First-principles data

We ran DFT-PBEsol on stannite-type Cu$_2$CoGeSe$_4$ (on the lattice of Cu2CoSnSe4) and found that its net moment is 0.00 μB per atom.
We ran BEEF-vdW on CsRb$_3$Co$_2$O$_4$ (Amm2) and found that its net moment is 0.60 μB per atom.
We ran BLYP on MgNi2Ga (P4/mmm) (on the lattice of MgPt2Ga) and found that its net moment is 0.00 μB per atom.
When Fe2BC (Amm2) is calculated with DFT-PBEsol, the net moment is 0.55 μB per atom.
We ran r2SCAN+rVV10 on ZrCoNi$_4$ (F$\bar{4}$3m) (at 2.5 GPa) and found that its net moment is 0.43 μB per atom.
We ran PBEsol+SOC on IrRu (Pm$\bar{3}$m) and found that its net moment is 0.04 μB per atom.
When MnInSi (Pmmm) is calculated with DFT-PBEsol, the net moment is 0.00 μB per atom.
When C2CuN2S2 (P21/c) is calculated with DFT-r2SCAN, the net moment is 0.14 μB per atom.
When ReMo2Mn (F-43m) is calculated with DFT-PBEsol (remark: not the ground state), the net moment is 0.50 μB per atom.
When FePt2Sb (I4/mmm) is calculated with DFT-PBEsol, the net moment is 0.73 μB per atom.
When ZrV$_2$S$_3$Se$_3$ (P3m1) is calculated with r2SCAN+D3(BJ), the net moment is 0.23 μB per atom.
We ran HSEsol on FeNi$_2$Ge (Fm$\bar{3}$m) and found that its net moment is 0.91 μB per atom.
We ran DFT-r2SCAN on MnRu$_2$As (Fm$\bar{3}$m) and found that its net moment is 1.01 μB per atom.
We ran DFT (LDA) on CoAl$_7$ (Fm$\bar{3}$m) (on the lattice of CoPd7) and found that its net moment is 0.00 μB per atom.
When Ir2Co4AlGa5 (I4/mmm) is calculated with HSE12s, the net moment is 0.52 μB per atom.
When PtNi$_2$Al (I$\bar{4}$m2) is calculated with vdW-DF-C09, the net moment is 0.05 μB per atom.
When Fe$_9$Sn$_2$Si (Immm) is calculated with DFT (LDA), the net moment is 1.31 μB per atom.
When VFeCoGe (F$\bar{4}$3m) (on the lattice of VFeCoSi) is calculated with DFT-r2SCAN, the net moment is 0.50 μB per atom. As measured, unstrained VFeCoGe (alloy, Im-3m) has a saturation moment per atom of 0.4481 μB (100 K, magnetization isotherm to 3 T).
We ran DFT-HSE06 on Pr2AlNiO6 (R-3) and found that its net moment is 0.50 μB per atom.
When ErAuCu$_4$ (F$\bar{4}$3m) (+2.4% biaxial strain in the (001) plane) is calculated with DFT-PBEsol, the net moment is 0.42 μB per atom.
When CoCrN$_2$ (P6$_3$mc) (on the lattice of CoMoN2) is calculated with DFT (LDA), the net moment is 0.49 μB per atom.
We ran optB86b-vdW+SOC on paramontroseite VO$_2$ (Pnma) (+2.4% biaxial strain in the (010) plane, other dimensions held) and found that its net moment is 0.33 μB per atom.
We ran r2SCAN+rVV10 on MnNi7 (Fm-3m) (-1.5% biaxial strain in the (001) plane) and found that its net moment is 1.04 μB per atom.
When Pt$_3$Ni$_2$Au (P4/mmm) (at 2.5 GPa) is calculated with AM05, the net moment is 0.36 μB per atom.